| Compound | Space group | measured | Method | Average volume per atom [Å³ per atom] |
|---|---|---|---|---|
| C5H11N13O7 | P-1 | volume = 9.30 Å³/atom (160 K, diffraction) | r²SCAN+rVV10 | 8.8 |